DFT results

When ZnPrLaCa (No. 139) is calculated with PBEsol+U, the near-Fermi-level density of states (DOS, window half-width ≈ 0.2 eV) is 1.928 states/eV per atom, the spin polarization near the Fermi level is 60.84 % and the largest local spin magnetic moment μ_spin is 2.442 μ_B.
We ran DFT (LDA) on ZnPdZrMg (No. 216) and found that its near-Fermi-level density of states (DOS, window half-width ≈ 0.2 eV) is 0.519 states/eV per atom and its average v_F is 3.845 10⁵ m/s.
When YGa (Cmcm) is calculated with DFT (r2SCAN), the near-Fermi-level density of states (DOS, window half-width ≈ 0.2 eV) is 0.735 states/eV per atom.
When Ag2Hf (No. 129) is calculated with hybrid DFT (HSE06) (remark: doubtful), the near-Fermi-level density of states (DOS, window half-width ≈ 0.2 eV) is 0.222 states/eV per atom.
When Al (Fm-3m) (+3.38% shear strain between [001] and [110]) is calculated with DFT (LDA), the near-Fermi-level density of states (DOS, window half-width ≈ 0.2 eV) is 0.382 states/eV per atom, the average v_F is 14.76 10⁵ m/s, the direction-averaged ω_p is 12.51 eV, the bulk resistivity × MFP, directional mean is 5.039 10⁻¹⁶ Ω m², the strain energy E_s is 2.964 meV per atom and the τ is 2.061 GPa. In experiments on unstrained Al (Fm-3m), the plasma energy is 12.5 eV (Drude fit to optical data) and the product of resistivity and mean free path is 7.6 10⁻¹⁶ Ω m² (single crystal, by Fuchs' model, residual resistivity against thickness).
We ran vdW-DF3-opt2 on Al2Hf (No. 191) and found that its near-Fermi-level density of states (DOS, window half-width ≈ 0.2 eV) is 0.438 states/eV per atom and its average v_F is 6.172 10⁵ m/s.
When ZnYBC (No. 129) is calculated with DFT (r2SCAN), the near-Fermi-level density of states (DOS, window half-width ≈ 0.2 eV) is 0.296 states/eV per atom.
When hexagonal niobium diboride (+1.6% biaxial strain parallel to (10-10), zero out-of-plane strain) is calculated with rev-vdW-DF2, the near-Fermi-level density of states (DOS, window half-width ≈ 0.2 eV) is 0.369 states/eV per atom, the average v_F is 7.854 10⁵ m/s, the strain energy E_s is 9.986 meV per atom and the average in-plane stress (σ_xx + σ_yy)/2 (tensile > 0) is 10.32 GPa.
When NiAs-type scandium monotelluride (No. 194) (ε_[11-20] = -1.5%, uniaxial) is calculated with DFT-PBEsol, the near-Fermi-level density of states (DOS, window half-width ≈ 0.2 eV) is 0.805 states/eV per atom, the average v_F is 3.156 10⁵ m/s, the strain energy E_s is 1.380 meV per atom and the uniaxial tensile stress (negative in compression) is -1.081 GPa.
When InGa2Se2 (R3m) is calculated with DFT (r2SCAN), the near-Fermi-level density of states (DOS, window half-width ≈ 0.2 eV) is 0.265 states/eV per atom.
We ran MS-PBEl on AuScGe (No. 186) and found that its near-Fermi-level density of states (DOS, window half-width ≈ 0.2 eV) is 0.300 states/eV per atom.
When Lu4CS3 (No. 139) (keeping the Sc4CS3 lattice) is calculated with N12, the near-Fermi-level density of states (DOS, window half-width ≈ 0.2 eV) is 0.237 states/eV per atom.
We ran revTPSS on TiSrSb (No. 139) and found that its near-Fermi-level density of states (DOS, window half-width ≈ 0.2 eV) is 1.070 states/eV per atom.
When MgBa2SbO6 (No. 225) is calculated with DFT (r2SCAN), the near-Fermi-level density of states (DOS, window half-width ≈ 0.2 eV) is 0.768 states/eV per atom.
We ran WC on Co3ScB2 (No. 191) (ε_[11-20] = +3%, uniaxial) and found that its near-Fermi-level density of states (DOS, window half-width ≈ 0.2 eV) is 0.529 states/eV per atom.
When YZrIr2Al (I-4m2) (-1.2% uniaxial strain along [001]) is calculated with mBEEF, the near-Fermi-level density of states (DOS, window half-width ≈ 0.2 eV) is 0.742 states/eV per atom, the strain energy E_s is 1.296 meV per atom and the uniaxial tensile stress (negative in compression) is -1.797 GPa.